## Ag2CuAl (P3m1, No. 156)
EAM (force field) results
second-order elastic constant C44: 24.60 GPa
ν (Hill average): 0.364
polycrystalline longitudinal sound velocity: 4.298 km/s
speed of sound (shear waves, polycrystal): 1.985 km/s
θ_D from the mean sound velocity: 265.2 K

## chalcopyrite copper gallium diselenide
PET-OMAD-S (machine-learned potential) results
second-order elastic constant C44: 38.16 GPa
ν (Hill average): 0.320
polycrystalline longitudinal sound velocity: 4.286 km/s
speed of sound (shear waves, polycrystal): 2.204 km/s
θ_D from the mean sound velocity: 264.3 K
observed: Debye temperature = 275 K (chalcopyrite)

## LaIn (Pm-3m, No. 221), fixed YIn cell
LDA results
second-order elastic constant C44: 57.81 GPa
ν (Hill average): 0.402

## NiCuAl (P3m1, No. 156)
SevenNet-0 (machine-learned potential) results
second-order elastic constant C44: 54.21 GPa
ν (Hill average): 0.364
polycrystalline longitudinal sound velocity: 5.569 km/s
speed of sound (shear waves, polycrystal): 2.577 km/s
θ_D from the mean sound velocity: 372.3 K

## chalcopyrite GaP0.5As0.5
PET-OMAD-S (machine-learned potential) results
second-order elastic constant C44: 54.21 GPa
ν (Hill average): 0.256
Vickers hardness predicted by an empirical model: 6.239 GPa
polycrystalline longitudinal sound velocity: 5.140 km/s
speed of sound (shear waves, polycrystal): 2.943 km/s
θ_D from the mean sound velocity: 350.9 K

## Ti2NbCN2 (P3m1)
GGA-PBEsol results
second-order elastic constant C44: 221.3 GPa
Drude plasma energy ħω_p averaged over directions: 6.353 eV
basal-plane Drude plasma energy ħω_p: 6.374 eV
c-axis Drude plasma frequency: 6.312 eV
directionally averaged resistivity–mean free path product: 8.112 10⁻¹⁶ Ω m²
basal-plane ρλ: 8.001 10⁻¹⁶ Ω m²

## GaBP2 (P3m1, No. 156)
PET-OMat-S (machine-learned potential) results
second-order elastic constant C44: 68.47 GPa
ν (Hill average): 0.208
Vickers hardness predicted by an empirical model: 11.16 GPa
polycrystalline longitudinal sound velocity: 7.370 km/s
speed of sound (shear waves, polycrystal): 4.474 km/s
θ_D from the mean sound velocity: 583.9 K

## strontium digallide (SrGa2) (P6/mmm, No. 191)
PET-OMAD-S (machine-learned potential) results
second-order elastic constant C44: 24.86 GPa
ν (Hill average): 0.222
polycrystalline longitudinal sound velocity: 3.887 km/s
speed of sound (shear waves, polycrystal): 2.325 km/s
θ_D from the mean sound velocity: 261.9 K

## wurtzite indium nitride
GGA-PBEsol results
second-order elastic constant C44: 48.16 GPa
ν (Hill average): 0.324
Vickers hardness predicted by an empirical model: 8.178 GPa
polycrystalline longitudinal sound velocity: 5.477 km/s
speed of sound (shear waves, polycrystal): 2.792 km/s
θ_D from the mean sound velocity: 374.4 K
observed: Knoop hardness = 1140 kgf/mm², or 11.18 GPa (wurtzite), Debye temperature = 660 K (calorimetric, fit over narrow temperature range, heat capacity Debye fit); InN (P63mc): C44 = 55 GPa (film, grazing-incidence inelastic x-ray scattering)

## TiAu2Al (Fm-3m)
GGA-PBEsol results
second-order elastic constant C44: 68.91 GPa
ν (Hill average): 0.410

## fcc rhodium
GGA-PBE results
second-order elastic constant C44: 185.5 GPa
ν (Hill average): 0.252
polycrystalline longitudinal sound velocity: 6.165 km/s
speed of sound (shear waves, polycrystal): 3.551 km/s
θ_D from the mean sound velocity: 486.5 K
observed: C44 = 184 GPa (fcc, 300 K), Poisson's ratio = 0.26 (fcc, 298 K, annealed), longitudinal speed of sound = 6190 m/s (fcc, 293 K), transverse speed of sound = 3470 m/s, Debye temperature = 480 K (compiled low-temperature limit)

## rock-salt sodium iodide
GGA-PBEsol results
second-order elastic constant C44: 6.73 GPa
ν (Hill average): 0.273
polycrystalline longitudinal sound velocity: 2.781 km/s
speed of sound (shear waves, polycrystal): 1.554 km/s
θ_D from the mean sound velocity: 160.7 K
observed: C44 = 7.37 GPa (single crystal, 293 K, ultrasonic), Poisson's ratio = 0.272 (NaCl structure, polycrystal, 298 K, Voigt-Reuss-Hill average of single-crystal constants, from single-crystal elastic constants), longitudinal speed of sound = 2.72 km/s (298 K), transverse speed of sound = 1.518 km/s (NaCl structure, polycrystal, derived from elastic constants and density, VRH average), Debye temperature = 167 K (NaCl structure, 298 K, from elastic constants, from room-temperature elastic constants)

## aluminum diboride (AlB2) (P6/mmm, No. 191)
PET-OMAD-S (machine-learned potential) results
second-order elastic constant C44: 26.81 GPa
ν (Hill average): 0.262

## NiAgCu2 (P4/mmm, No. 123)
MACE-MPA-0 (machine-learned potential) results
second-order elastic constant C44: 82.93 GPa
ν (Hill average): 0.335
polycrystalline longitudinal sound velocity: 4.574 km/s
speed of sound (shear waves, polycrystal): 2.281 km/s
θ_D from the mean sound velocity: 322.3 K

## fcc palladium
GGA-PBEsol results
second-order elastic constant C44: 75.84 GPa
Drude plasma energy ħω_p averaged over directions: 7.460 eV
directionally averaged resistivity–mean free path product: 4.076 10⁻¹⁶ Ω m²
ν (Hill average): 0.380
polycrystalline longitudinal sound velocity: 4.758 km/s
speed of sound (shear waves, polycrystal): 2.094 km/s
observed: C44 = 71.73 GPa (fcc, single crystal, 300 K, adiabatic), plasma energy = 5.46 eV (Drude fit by eye to infrared optical constants), Poisson's ratio = 0.39 (polycrystal, 295 K), longitudinal speed of sound = 4372 m/s (polycrystal, 293 K), transverse speed of sound = 1900 m/s (fcc)

## rock-salt LaSe (Fm-3m)
GGA-PBE results
second-order elastic constant C44: 17.70 GPa
ν (Hill average): 0.300
polycrystalline longitudinal sound velocity: 4.335 km/s
speed of sound (shear waves, polycrystal): 2.318 km/s
θ_D from the mean sound velocity: 251.4 K
observed: Debye temperature = 231 K (calorimetric, low-temperature specific heat)

## zinc-blende cadmium telluride (F-43m, No. 216), 4.5 GPa
GGA-PBEsol results
second-order elastic constant C44: 17.61 GPa
ν (Hill average): 0.410
polycrystalline longitudinal sound velocity: 3.505 km/s
speed of sound (shear waves, polycrystal): 1.368 km/s
θ_D from the mean sound velocity: 146.4 K
observed: CdTe (F-43m) at ambient pressure: Poisson's ratio = 0.4; CdTe (cubic, F-43m) at ambient pressure: C44 = 19.9 GPa (single crystal); CdTe (zincblende, F-43m) at ambient pressure: longitudinal speed of sound = 3.4 km/s (300 K), transverse speed of sound = 1.7 km/s (300 K), Debye temperature = 160 K (calorimetric, low-temperature limit)

## AlB2N2P (P3m1, No. 156)
GGA-PBEsol results
second-order elastic constant C44: 83.80 GPa
ν (Hill average): 0.282
polycrystalline longitudinal sound velocity: 10.40 km/s
speed of sound (shear waves, polycrystal): 5.728 km/s
θ_D from the mean sound velocity: 897.1 K

## fcc potassium
AM05 results
second-order elastic constant C44: 2.68 GPa
Drude plasma energy ħω_p averaged over directions: 4.149 eV
directionally averaged resistivity–mean free path product: 22.46 10⁻¹⁶ Ω m²
ν (Hill average): 0.340
observed: K (bcc, Im-3m): plasma energy = 3.72 eV (optical); K (phase not stated): Poisson's ratio = 0.35 (83 K)

## ScCd (Pm-3m, No. 221), fixed AgCd cell
LDA results
second-order elastic constant C44: 99.66 GPa
ν (Hill average): 0.367

## BaGaGeH (P3m1)
PET-OMAD-S (machine-learned potential) results
second-order elastic constant C44: 36.31 GPa
ν (Hill average): 0.226
polycrystalline longitudinal sound velocity: 3.902 km/s
speed of sound (shear waves, polycrystal): 2.323 km/s
θ_D from the mean sound velocity: 279.3 K

## LaNi2Si2 (I4/mmm)
PET-OMAD-S (machine-learned potential) results
second-order elastic constant C44: 82.05 GPa
ν (Hill average): 0.289
polycrystalline longitudinal sound velocity: 5.460 km/s
speed of sound (shear waves, polycrystal): 2.976 km/s
θ_D from the mean sound velocity: 393.6 K

## GaYN2 (P-4m2)
PET-OMAD-S (machine-learned potential) results
second-order elastic constant C44: 13.71 GPa
ν (Hill average): 0.397
polycrystalline longitudinal sound velocity: 5.726 km/s
speed of sound (shear waves, polycrystal): 2.367 km/s
θ_D from the mean sound velocity: 327.5 K

## rhombohedral bismuth, 2 GPa
GGA-PBEsol results
second-order elastic constant C44: 20.85 GPa
ν (Hill average): 0.332
polycrystalline longitudinal sound velocity: 2.700 km/s
speed of sound (shear waves, polycrystal): 1.355 km/s
θ_D from the mean sound velocity: 141.2 K
observed: Bi (R-3m) at ambient pressure: C44 = 10.84 GPa (single crystal, 298 K), Poisson's ratio = 0.33 (293 K, isotropic solid), longitudinal speed of sound = 2186 m/s, transverse speed of sound = 1.1 km/s (293 K, isotropic solid); Bi (rhombohedral, R-3m) at ambient pressure: Debye temperature = 120 K (calorimetric)